First-principles data

According to r²SCAN, Sc$_5$AlGaN$_7$ [R3m, no. 160] has a m$_e$* of 0.34 m_e.
At the HSE level, Mg2HgZn2Se5 [I-4m2] shows a theoretical minimum vertical band gap of 1.903 eV.
At the r²SCAN level, ErRhIn$_5$ [P4/mmm, no. 123] shows a N(E) within ~0.2 eV of E$_F$ of 0.896 states/eV per atom, a near-E$_F$ spin polarization of -68.14 % and a largest on-site spin moment of 2.527 μ_B.
According to r2SCAN+D3(BJ), BiSF [P3m1, no. 156] has a formation energy from the elements of -1.4 eV per atom.
According to TASK, tetragonal perovskite PbTiO$_3$ (sheared by +0.75% between the [110] and [001] axes) (remark: doubtful: the result may have an error that comes from the set-up or the analysis) has a m$_e$* of 1.10 m_e.
At the r²SCAN level, Sc$_5$In$_4$Ge [P4/mmm, no. 123] (under biaxial strain of -1.5% in the (110) plane) shows a N(E) within ~0.2 eV of E$_F$ of 0.930 states/eV per atom, an E(ε) − E(0) of 4.512 meV atom⁻¹ and an average in-plane stress (tensile positive) of -2.319 GPa.
At the GGA-PBEsol level, BaZrO$_3$ [I4/mcm, no. 140] (sheared by +2.25% between the [110] and [001] axes) shows a theoretical E$_g$ of 3.1 eV. When unstrained BaZrO3 (Pm-3m) is measured, the band gap is 5.1 eV (powder, UV-vis diffuse reflectance).
At the r²SCAN level, LuIn$_2$Ga$_2$N$_5$ [Immm, no. 71] shows a hole effective mass (harmonic mean over directions) of 0.517 m_e.
At the GGA-PBEsol level, MgGa2Te4 [I422] (at 2 GPa) shows a N(E) within ~0.2 eV of E$_F$ of 0.103 states/eV per atom.
According to GGA-PBEsol, Ru$_2$CuAl$_6$ [C2/c, no. 15] has a mean atomic volume of 16 Å³/atom.
According to r²SCAN, La3Cd2Sn2 [Immm] has a ρ$_{calc}$ of 6.694 g/cm3, an average nearest-neighbor distance ⟨d$_{NN}$⟩ of 3.048 angstrom, an a-axis lattice constant of 4.608 angstrom, a b of 4.650 angstrom, a cell parameter along the c axis of 20.35 angstrom and an average Cd-site bond length (3 nearest neighbors) of 2.800 angstrom.
At the LDA level, CH$_4$N$_2$Se [Pmc2$_1$, no. 26] (sheared by +1.8% between the [100] and [001] axes) shows a hole effective mass (harmonic mean over directions) of 1.053 m_e, an E(ε) − E(0) of 0.016 meV atom⁻¹ and a shear component of the stress tensor of 0.027 GPa.
According to r²SCAN, Cd5Hg3S8 [P3m1] (P3m1 order with 25% unlike pairs) has a mean atomic volume of 26 Å³/atom.
At the PET-OMat-S (machine-learned potential) level, HfO$_2$ [Fm-3m, no. 225] (constrained to the NpO$_2$ lattice) shows a Voigt–Reuss–Hill shear modulus of 52.76 GPa, a modulus of elasticity (Hill average) of 132.2 GPa, an elastic stiffness coefficient c$_{11}$ of 334.8 GPa, an elastic stiffness coefficient c$_{12}$ of -33.42 GPa, an elastic stiffness coefficient c$_{44}$ of 14.61 GPa and a Poisson's ratio (Hill) of 0.253. Experimentally, unstrained HfO2 (P21/c) has a shear modulus of 109.2 GPa (powder, sonic resonance at room temperature). Experimentally, unstrained HfO2 (monoclinic, P21/c) has a Young's modulus of 240 GPa (298 K). Experimentally, unstrained HfO2 (phase not stated) has a Poisson's ratio of 0.25 (bulk value).
At the revTPSS level, Cs2RhCl5 [P4/mmm] (remark: doubtful) shows a near-E$_F$ spin polarization of -49.82 %.
At the r²SCAN level, SrCoGaO6 [P312] (remark: doubtful: two programs disagree under PBEsol) shows a N(E) within ~0.4 eV of E$_F$ of 0.523 states/eV per atom and a near-E$_F$ spin polarization of -99.82 %.